{"formula": "C10H18Br2N4S2Sn", "sg": "P-1, triclinic", "case": "+2.4% [010] uniaxial strain", "xc": "r2SCAN+D3(BJ)", "remark": "doubtful: the cells may differ in a second way, such as a distortion that only some of them made, so their differences needn't come from the stated change", "volume per atom [Å³/atom]": 11.3, "experiment": "unstrained C10H18Br2N4S2Sn (P-1): volume 11.75 Å³/atom (293 K, diffraction)"}
{"formula": "C7H5Br2NO2", "sg": "P-1, triclinic", "case": "-1% [001] uniaxial strain", "xc": "r2SCAN+rVV10", "volume per atom [Å³/atom]": 11.8, "experiment": "unstrained C7H5Br2NO2 (P-1): volume 12.35 Å³/atom (293 K, diffraction)"}
{"formula": "Mg7S2Se2Te3", "sg": "R3m, rhombohedral", "case": "-2.25% (11-20) biaxial strain", "xc": "PBEsol", "volume per atom [Å³/atom]": 27.3}
{"formula": "CdPbAs2", "sg": "I-42d", "xc": "r2SCAN+rVV10+SOC", "volume per atom [Å³/atom]": 29.4}
{"formula": "Au2Al2C3", "sg": "R3m, rhombohedral", "case": "pressurized to 3 GPa", "xc": "PBEsol", "volume per atom [Å³/atom]": 12.9}
{"formula": "Pb5SnSe3S3", "sg": "P4/mmm, tetragonal", "xc": "rev-vdW-DF2", "volume per atom [Å³/atom]": 27.6}
{"formula": "Mg4Mo3WN8", "sg": "Imm2", "case": "-2% biaxial strain in the (001) plane", "xc": "MACE-MPA-0 (machine-learned potential)", "volume per atom [Å³/atom]": 9.8}
{"formula": "CH3N3O2S", "sg": "P-1, triclinic", "case": "pressurized to 1 GPa", "xc": "HSE06+D3(BJ)", "volume per atom [Å³/atom]": 10.6, "experiment": "CH3N3O2S (P-1) at ambient pressure: volume 11.45 Å³/atom (120 K, diffraction)"}
{"formula": "Sc8Fe3RuPd4", "sg": "I4/mmm, tetragonal", "case": "+0.5% [001] uniaxial strain", "xc": "r²SCAN", "volume per atom [Å³/atom]": 16.6}
{"formula": "Sr4Zr3O10", "sg": "I4/mmm", "xc": "r²SCAN", "volume per atom [Å³/atom]": 14.8}
{"formula": "HfWSe4", "sg": "P-3m1, trigonal", "xc": "LDA", "volume per atom [Å³/atom]": 20.9}
{"formula": "CrCo", "sg": "Pm-3m, cubic", "xc": "r2SCAN-L", "remark": "doubtful", "volume per atom [Å³/atom]": 11.4}
{"formula": "HfZr2N", "sg": "Cmmm, orthorhombic", "xc": "PBEsol", "volume per atom [Å³/atom]": 17.3}
{"formula": "YTaN2O", "sg": "P4mm, tetragonal", "case": "pressurized to 5 GPa", "xc": "PBEsol", "volume per atom [Å³/atom]": 12.8}
{"formula": "Fe2CoNiB4", "sg": "Amm2, orthorhombic", "case": "-1% (010) biaxial strain", "xc": "PET-OMat-S (machine-learned potential)", "volume per atom [Å³/atom]": 7.8}
{"formula": "chalcostibite copper antimony disulfide", "case": "pressurized to 3 GPa", "xc": "HSE06", "volume per atom [Å³/atom]": 19.9, "experiment": "CuSbS2 (Pnma) at ambient pressure: volume 20.69 Å³/atom (diffraction)"}